Simulation summary

crystal & space group & case & functional & remark & result & expt. \\
\hline
Ge1 N2 O1 Si1 & P1, triclinic & +0.75% biaxial strain in the (001) plane & HSE06+BSE & - & refractive index at 589 nm including excitonic effects 2.005 & - \\
Ca1 S1 Se1 Zn1 & Pmm2, orthorhombic & - & LDA & without LO-TO splitting & highest phonon wavenumber at q = 0 (without LO–TO splitting) 292 cm-1 & - \\
FrCsAt2 & P4/mmm & +1.6% biaxial strain in the (001) plane & optB86b-vdW & - & theoretical VBM–CBM gap 2.7 eV & - \\
Mg3 Te4 Zn1 & I$\bar{4}$2m, tetragonal & - & HSE06 & - & theoretical VBM–CBM gap 2.9 eV & - \\
Ga2Si & C2/m & - & LDA (VWN) & doubtful & average band velocity magnitude at E$_{F}$ 12.29 10⁵ m/s & - \\
Au1 C4 Cu1 Rb2 & Pmmm, orthorhombic & - & WC & - & effective mass of electrons 0.34 mₑ & - \\
Nb1 W1 & Cmmm, orthorhombic & - & HSE06 & - & density of states N(E) averaged over approximately E$_{F}$ ± 0.2 eV 0.617 states/eV per atom; average band velocity magnitude at E$_{F}$ 7.586 10⁵ m/s & - \\
PdTe2 & Pnnm & - & HSE06 & doubtful: it relaxed to a cell whose proportions differ from the given one's by over 8%; without LO-TO splitting & highest phonon wavenumber at q = 0 (without LO–TO splitting) 173 cm-1 & - \\
Ge3Si11 & R3m & - & LDA & doubtful: it includes the strain energy of another functional's geometry & E$_{form}$ 0.0 eV atom⁻¹ & - \\
Cu1 Mg4 Rh1 & P4/mmm, tetragonal & - & PBEsol & - & density of states N(E) averaged over approximately E$_{F}$ ± 0.2 eV 0.286 states/eV per atom; G$_{H}$ 38.19 GPa; Young's modulus (Voigt–Reuss–Hill average) 95.69 GPa; elastic stiffness constant C$_{11}$ 109.7 GPa; elastic stiffness constant C$_{12}$ 68.04 GPa; elastic stiffness constant C$_{13}$ 48.42 GPa & - \\
Ag2 As1 Cu1 Te4 & I$\bar{4}$, tetragonal & - & MS2 & doubtful: it includes the strain energy of another functional's geometry & E$_{form}$ 0.0 eV atom⁻¹ & - \\
CdZnSe2 & R3m & - & LDA & - & theoretical lowest direct bandgap 0.426 eV & CdZnSe2 (alloy, F-43m): band gap 2.1 eV (experimental value quoted from Adachi's 2009 compilation) \\
Au1 Li1 O2 Sc2 Te2 & P$\bar{4}$m2, tetragonal & - & MACE-MPA-0 (machine-learned potential) & without LO-TO splitting & highest phonon wavenumber at q = 0 (without LO–TO splitting) 484 cm-1 & - \\
In2 Te1 & Cmcm, orthorhombic & +2% biaxial strain in the (100) plane & MS0 & - & atomic volume 31 Å³ per atom & - \\
Cu2MnZrO4 & Amm2 & - & HSE06 & doubtful & theoretical VBM–CBM gap 1.4 eV & - \\
Al4 Ni1 Si1 & P4/mmm, tetragonal & on the lattice of PtAl4Si & PBEsol & - & lowest zone-centre optic mode frequency (negative when imaginary) 146.3 cm-1 & - \\
Al4 As1 P1 Sb2 & I$\bar{4}$2m, tetragonal & - & PBEsol & - & polycrystalline shear wave velocity 3.025 km s⁻¹; Debye characteristic temperature from elastic data 342.1 K & - \\
B1 Na1 Pd3 & P6/mmm, hexagonal & - & HSE06 & - & bulk modulus B 116 GPa & - \\
As3 Ga5 Se3 & Pmm2, orthorhombic & on the lattice of Ga5P3Se3 & DD-r²SCANH & - & theoretical VBM–CBM gap 1.8 eV & unstrained Ga2.5As1.5Se1.5 (alloy, sphalerite, F-43m): band gap 1.6 eV (conductivity and Hall vs temperature) \\
CoPdAgIn & Pmmm & - & PBEsol & doubtful: it relaxed to a cell whose proportions differ from the given one's by over 8% & density of states N(E) averaged over approximately E$_{F}$ ± 0.2 eV 0.942 states/eV per atom; average band velocity magnitude at E$_{F}$ 1.976 10⁵ m/s; spin polarization P close to the Fermi level -74.47 %; G$_{H}$ 47.20 GPa; Young's modulus (Voigt–Reuss–Hill average) 127.9 GPa; maximum spin magnetic moment on a single atom 1.207 μB & - \\
Ag1 Cu2 P1 S4 & Pmn2$_{1}$, orthorhombic & -1.6% biaxial strain in the (001) plane & PBEsol+D3 & - & strain energy per atom 4.285 meV per atom; average of the two in-plane principal stresses (tension taken as positive) -2.466 GPa & - \\
Al4 Sc1 Ta1 & F$\bar{4}$3m, cubic & - & r²SCAN & - & crystallographic density D$_{x}$ 5.583 g/cc; mean distance to the closest neighbouring atom 2.743 angstrom; lattice parameter a 7.350 angstrom; avg. NN distance at the Ta site (16 neighbors) 3.081 angstrom & - \\
Au3 Bi1 In1 Sn1 & R3, rhombohedral & +1.8% shear strain between [11-20] and [1-100] & optB88-vdW & - & density of states N(E) averaged over approximately E$_{F}$ ± 0.2 eV 0.412 states/eV per atom & - \\
Ni2 Si2 Ti1 & I4/mmm, tetragonal & - & HSEsol & without LO-TO splitting & highest phonon wavenumber at q = 0 (without LO–TO splitting) 571 cm-1 & - \\